## OsFe7 [Im-3m]
r²SCAN results
volume: 12 A^3/atom

## wurtzite ZnTe [P63mc]
r2SCAN+rVV10 results
volume: 28 A^3/atom
measured: volume 27.59 Å³/atom (diffraction)

## Bi8In3AlNb4O28 [P2/m]
HSE results
volume: 14 A^3/atom

## BiAlB2O6 [C2]
HSEsol results
volume: 14 A^3/atom